DFT results

DFT-PBEsol predicts that Sc2CoAl4Ge2 (I4/mmm) (-3.6% biaxial strain in the (100) plane) has an electronic DOS in a window of about ±0.2 eV centered on the Fermi energy of 0.283 states/eV per atom, a strain energy Es of 34.96 meV/atom and an average in-plane stress (tensile positive) of -10.10 GPa. DFT-r2SCAN gives rhombohedral F₃O₃STl₃ (R3, rhombohedral) an electron effective mass of 2.40 m₀. PBE0-1/3 gives monoclinic C₃₀H₁₈ (P2₁/c, monoclinic) a computed smallest valence-to-conduction band gap at the same k-point of 4.519 eV. DFT-PBEsol predicts that tetragonal At₂Mg (I4̄2d, tetragonal) has an average volume per atom of 43.1 Å^3/atom. DFT-r2SCAN gives tetragonal FeLa₂O₄ (I4/mmm, tetragonal) a magnetic moment per atom of 0.53 Bohr magnetons per atom. DFT-PBEsol gives tetragonal BiInPd₂Zr₂ (I4̄2d, tetragonal) a Debye temperature derived from elastic moduli of 286.4 K. DFT-PBEsol gives tetragonal ordered In₀.₅Ga₀.₅As₀.₅Sb₀.₅ (P4/mmm, tetragonal) an average volume per atom of 23.2 Å^3/atom. rev-vdW-DF2 gives trigonal Pt₃Se₇TeZr (P3m1, trigonal) (-1.5% uniaxial strain along [11-20]) an average volume per atom of 22.4 Å^3/atom. DFT (LDA) predicts that monoclinic Cl₆MgMn₂ (C2/m, monoclinic) (remark: not the ground state) has a magnetic moment per atom of 1.11 Bohr magnetons per atom. SCAN+rVV10 gives Cs2NaNF6 (Fm-3m) (at 6 GPa) an orientationally averaged effective hole mass (harmonic average) of 6.804 m₀. Measurements on C12H4Cl4S4 (P21/c) find a volume of 14.94 Å³/atom (123 K, diffraction). r2SCAN+D3(BJ)-ATM gives C12H4Cl4S4 (P21/c) an average volume per atom of 14.8 Å^3/atom. In experiments on BCaO5P (P3221), the volume is 10.65 Å³/atom (diffraction). DFT-PBEsol gives stillwellite-type BCaO₅P an average volume per atom of 10.7 Å^3/atom.